Formula & Symmetry & System & Functional & Calculated bandgap energy [eV] & experiment \\
\hline
GaF3 & R-3c & - & PBE & 4.6 & band gap = 9.8 eV \\
zinc-blende CdO (110) & - & 9.1 Å thick film & HSE06 & 1.6 & bulk CdO (Fm-3m): optical gap = 2.1 eV (mostly optical gaps, may exceed electronic gap) \\
BaHg (110) & Pm$\bar{3}$m, cubic & 17.3 Å thick film & PBE & 0.0 & bulk BaHg (CsCl type, Pm-3m): band gap = 0 eV (a metal, no gap) \\
NaBiS2 & Fdd2 & (100) surface, 9.9 Å film & r2SCAN & 1.1 & NaBiS2 (alloy, Fm-3m): band gap = 1.4 eV (nanostructure, optical absorption) \\
In2GaSe2S & Cm & sheet, 2 layers & HSE06@PBE & 1.7 & - \\
NaNCO (11$\bar{2}$0) & R3m, rhombohedral & 6.9 Å thick film & HSE06@PBE & 5.9 & - \\
MgSiN$_{2}$ & R3m, rhombohedral & - & PBE & 1.4 & MgSiN2 (wurtzite-type superstructure, orthorhombic, Pna21): band gap = 5.6 eV (powder, X-ray absorption and emission spectroscopy) \\
WMo$_{2}$S$_{6}$ & Cm, monoclinic & nanosheet, 2-layer-thick film & r2SCAN & 1.2 & - \\
rhombohedral CrCl3 & R-3 & sheet, 1 layer & r2SCAN & 2.5 & CrCl3 (2D monolayer of edge-sharing CrCl6 octahedra, R-3): band gap = 2.68 eV (monolayer, film, 4.3 K, scanning tunnelling spectroscopy) \\
ordered Sn$_{0.5}$Si$_{0.5}$O$_{2}$ (100) & P$\bar{4}$2$_{1}$m, tetragonal & 6.7 Å thick film & HSE06@PBE & 3.7 & - \\
InTe (010) & C2/m, monoclinic & 8.9 Å thick film & HSE06 & 1.1 & bulk InTe (I4/mcm): band gap = 0.22 eV (polycrystal, optical absorption) \\
NiPtGeSi & Pmn21 & (100) surface, 5.3 Å film & PBE & 0.0 & - \\
zinc-blende ZnO (110) & - & 4.8 Å thick film & PBEsol+D3 & 1.8 & bulk ZnO (zinc blende, F-43m): band gap = 3.27 eV \\
Mg$_{5}$ZnO$_{6}$ & P$\bar{4}$m2, tetragonal & - & HSE06@PBE & 4.0 & - \\
InAlSb2 & P3m1 & (11-20) surface, 9.1 Å film & PBEsol & 1.0 & - \\
MgPbO2 & P4mm & - & LDA & 1.7 & - \\
WMoSi4 & P-1 & - & PBE & 0.0 & - \\
BiSbTe$_{3}$ & R3m, rhombohedral & nanosheet, 2-layer-thick film & PBE+D3(BJ) & 0.4 & - \\
NaZnAs & P4/nmm, tetragonal & - & HSEsol & 1.2 & - \\
Zn$_{2}$PBr & P3m1, trigonal & - & HSE06 & 0.7 & - \\
α-quartz SiO2 & P3221 & (0001) surface, 9.2 Å film & PBE+D3(BJ) & 3.8 & bulk SiO2 (quartz, P3121): band gap = 9.0 eV (approximate) \\
L10-ordered MnGa (110) & - & 5.6 Å thick film & PW91 & 0.0 & - \\
MgSiO$_{3}$ (100) & C2/m, monoclinic & 5.2 Å thick film & PBE+D3(BJ) & 2.8 & bulk MgSiO3 (enstatite, Pbca): band gap = 8.8 eV (300 K, normal-incidence specular reflectance) \\
LaNi$_{2}$SnSi & I4mm, tetragonal & - & LDA & 0.0 & - \\